Calculated properties

monoclinic NiWO4, biaxial ε∥ = +1.5%, (010) plane by MACE-MPA-0 (machine-learned potential) (remark: not the ground state; without LO-TO splitting) => highest optical phonon frequency at Γ 822 cm⁻¹; vs lab value: unstrained NiWO4 (wolframite, monoclinic, P2/c): highest zone-centre phonon 891 cm⁻¹ (powder, Raman)
Ge2As2S5 in #164 by rVV10 => E_f -0.28 eV atom⁻¹
Hf5Pd3 in #123 by SevenNet-0 (machine-learned potential) => Hill shear modulus 25.42 GPa, Young's modulus E in the Hill approximation 72.22 GPa, C11 177.6 GPa, C12 137.0 GPa, C13 137.4 GPa, C33 184.3 GPa
ordered ReS0.5Se0.5Te in #156 by r²SCAN => density of electronic states g(E) within roughly 0.2 eV on either side of the Fermi level 0.561 states/eV per atom, maximum atom-resolved spin moment 0.822 μ_B
zircon-type LuPO4 in I41/amd, at 8 GPa by PET-MAD-S 1.6+D3(BJ) (machine-learned potential) => average volume per atom 10.8 Å^3/atom; vs lab value: LuPO4 (I41/amd) at ambient pressure: volume 11.45 Å³/atom (diffraction)
NbO in #221 by SevenNet-0 (machine-learned potential) (remark: without LO-TO splitting) => highest optical phonon frequency at Γ 377 cm⁻¹
Ru2Rh in #139 by r²SCAN => ρ(300 K) 8.5 uOhm cm
cubic double perovskite Sr2AlNbO6 by LDA => computed energy gap 3.08 eV
LiBiOSe in #129, biaxial ε∥ = -1.5%, (001) plane by r²SCAN => cell parameter a 3.914 angstrom, lattice parameter c 9.119 angstrom, density 7.391 g cm⁻³, average nearest-neighbor distance ⟨dNN⟩ 2.422 angstrom, shortest O–neighbor distance in the first coordination shell 2.322 angstrom, longest O–neighbour distance in the first coordination sphere 2.322 angstrom
Pb2SrS3 in P-3m1, on the lattice of Ba2SrS3 by B1WC => computed energy gap 1.96 eV
rock-salt MgS in Fm-3m by PET-OMat-S (machine-learned potential) => average volume per atom 17.8 Å^3/atom; vs lab value: volume 17.61 Å³/atom (diffraction)
Ti3Ni2Ga in P4/mmm, on the lattice of Sc3Ni2Ga by WC => density of electronic states g(E) within roughly 0.2 eV on either side of the Fermi level 1.317 states/eV per atom, spin polarization near EF 10.79 %, maximum atom-resolved spin moment 0.608 μ_B
Cs2Ag2SeTe in P4mm by GGA-PBEsol => average volume per atom 31.5 Å^3/atom
H2GaCl5 in #1 by rVV10 (remark: doubtful) => direction-averaged hole mass mh (harmonic mean) 1.924 m_0
HfVS2Te2 in P-6m2, on the lattice of HfMoS2Te2 by LDA (VWN) => density of electronic states g(E) within roughly 0.2 eV on either side of the Fermi level 0.581 states/eV per atom, spin polarization near EF 11.37 %, maximum atom-resolved spin moment 0.683 μ_B
Cs4BeSb2 in R-3m by GGA-PBEsol => K0 12 GPa
NbWSiC3 in #156 by HSE => density of electronic states g(E) within roughly 0.2 eV on either side of the Fermi level 0.287 states/eV per atom
K3Au2I in #123 by HSE (remark: doubtful: it includes the strain energy of another functional's geometry) => E_f -0.66 eV atom⁻¹
Hg6S5Se in #157 by r²SCAN => density 7.501 g cm⁻³, lattice parameter c 6.896 angstrom, average nearest-neighbor distance at the 4-coordinate Hg site 2.586 angstrom
CoGa2Al6 in #189 by BEEF-vdW => computed energy gap 0.00 eV
CdGe3I8 in #166 by RS-DDH+SOC => computed energy gap 2.55 eV
CaCN2 in R-3m by PET-OMAD-S (machine-learned potential) => average volume per atom 14.3 Å^3/atom; vs lab value: volume 14.54 Å³/atom (diffraction)
AgSiSb in R3m by GGA-PBEsol => lowest q = 0 optical phonon frequency ν_opt (minus sign if imaginary) 56.40 cm⁻¹
white tin (Sn), uniaxially strained by +1% along [001], zero transverse strain by r2SCAN-L => density of electronic states g(E) within roughly 0.2 eV on either side of the Fermi level 0.489 states/eV per atom, Fermi velocity averaged over the Fermi surface 12.03 10⁵ m/s, E_strained − E_unstrained 0.571 meV per atom, uniaxial stress (tension positive) 0.695 GPa
AuC2N3 in Cmcm by rev-vdW-DF2 => E_f 0.38 eV atom⁻¹
ordered Cs0.5Rb0.5HBr2 in #97 by PET-OMat-S (machine-learned potential) => average volume per atom 34.9 Å^3/atom
Mo6Ge2P in P-62m by HSE => computed energy gap 0.00 eV
ordered Cd0.2Hg0.4Zn0.4Se in #119 by r²SCAN => average volume per atom 26.5 Å^3/atom
MoRu2Ni in P4/mmm by r²SCAN => cell parameter a 3.807 angstrom, lattice parameter c 3.650 angstrom, density 11.20 g cm⁻³, average nearest-neighbor distance ⟨dNN⟩ 2.637 angstrom
AgAuSn in #216 by GGA-PBEsol => K0 90 GPa
Hf2ZrS2Te2Se2 in #12 by LDA (remark: doubtful: it includes the strain energy of another functional's geometry) => mixing energy relative to Hf2ZrS2Se4 and Hf2ZrS2Te4 in the C2/m structure -1.322 meV per atom
ZrSc2Pt3Pd3In3 in #44 by GGA-PBEsol => average volume per atom 17.3 Å^3/atom